* yttrium scandium gallium nitride YScGa4N6 (Cm), +1.6% biaxial strain parallel to (100): GW (G0W0 from PBE) calculated bandgap energy 3.53 eV
* Ge5Si (P3m1): PET-OMat-S (machine-learned potential) minimum optical phonon frequency ω_min at the Γ point (imaginary modes negative) 55.23 cm^-1
* titanium hafnium niobium oxide TiHf2NbO8 (Pmmm): AM05 (remark: doubtful) DOS within ~0.4 eV of E_F 0.309 states/eV per atom
* ruthenium cobalt nickel silicide Ru2CoNiSi8 (P2/m): SCAN DOS within ~0.4 eV of E_F 0.347 states/eV per atom
* YTaO4 (P2/c): LDA volumetric mass density 7.865 g/cm3, average nearest-neighbor distance 1.962 Å, lattice parameter a 5.062 Å, b-axis lattice constant 5.350 Å, c lattice constant 5.240 Å, cell angle beta (conventional cell) 96.59 degrees [observed: a = 5.109, c = 5.296 Å (powder, synchrotron X-ray diffraction, on the paper's own axes); YTaO4 (M' monoclinic, P2/c): density = 7.55 g/cm³ (lightly doped phosphor)]
* magnesium zinc oxide MgZnO2 (Pmn21), uniaxial ε_[010] = -3%, ε_⊥ = 0: PBE strain energy 6.815 meV per atom, uniaxial stress (+ tensile, − compressive) -5.647 GPa
* 3R-MoS2 (R3m), shear strain of +2.25% between the [0001] and [11-20] directions: vdW-DF-cx calculated direct gap E_g,dir 1.764 eV
* 4H-SiC, uniaxial strain ε = -1.6% along [0001]: PBE atomic volume 10.4 Å3/atom [observed: unstrained SiC (R3m): volume = 10.36 Å³/atom (diffraction)]
* Ta6AlSiC4 (P-6m2): PET-OMat-S (machine-learned potential) heat of formation -0.59 eV/atom
* NaCuTiN2 (P-4m2): PBE direction-averaged hole mass m_h (harmonic mean) 1.479 m_0
* Cu4SnSb10 (R3m): PBE lattice parameter a 8.843 Å, c lattice constant 21.81 Å, volumetric mass density 5.365 g/cm3, average nearest-neighbor distance 2.567 Å
* strontium titanium oxide SrTiO3 (Pm-3m), with the lattice vectors of SrHfO3: PBEsol electron band mass 0.63 m_0 [observed: SrTiO3 (Pm-3m): electron mass = 1.5 mₑ (a cyclotron mass, at a low temperature, by quantum oscillations, on electron-doped single crystals)]
* intermetallic RuCoAl2 (Fm-3m): r²SCAN (remark: doubtful) DOS within ~0.2 eV of E_F 0.367 states/eV per atom
* YNbO2Se2 (P-4m2), with the lattice vectors of YNbO2S2: PBE average nearest-neighbor distance 2.354 Å, mean Se-site bond distance (CN = 2) 2.362 Å
* Al2PAs (P-4m2), +2% uniaxial strain along [110]: PBEsol average Poisson strain -0.660 %
* HgZrH6 (R-3m): PBEsol atomic volume 8.2 Å3/atom
* magnesium zinc telluride MgZnTe2 (P3m1): HSE06@PBE calculated direct gap E_g,dir 2.270 eV
* SiO2 (P6322), pressurized to 4 GPa: GLLB-SC calculated bandgap energy 9.89 eV [observed: SiO2 (quartz, P3121) at ambient pressure: band gap = 9.0 eV (approximate)]
* NiAs-type BaO, +0.5% biaxial strain parallel to (0001): PBE+SOC strain energy 0.534 meV per atom, mean in-plane stress σ_∥ (positive = tensile) 0.806 GPa
* C15 ScAl2 (Fd-3m): RPBE DOS within ~0.2 eV of E_F 0.593 states/eV per atom
* intermetallic NiAgAl2 (R3m), -3% biaxial strain parallel to (0001): PW91 atomic volume 14.4 Å3/atom
* Fe3IrPtNi (P4mm): PBEsol (remark: not the ground state; doubtful) DOS within ~0.2 eV of E_F 1.203 states/eV per atom, spin polarization ratio near the Fermi energy -46.32 %
* barium magnesium antimonide BaMg2Sb2 (P-3m1): PBE atomic volume 33.1 Å3/atom [observed: volume = 31.92 Å³/atom (diffraction)]
* Ge2N2Te, atomically thin sheet: MACE-MPA-0 (machine-learned potential) heat of formation 0.08 eV/atom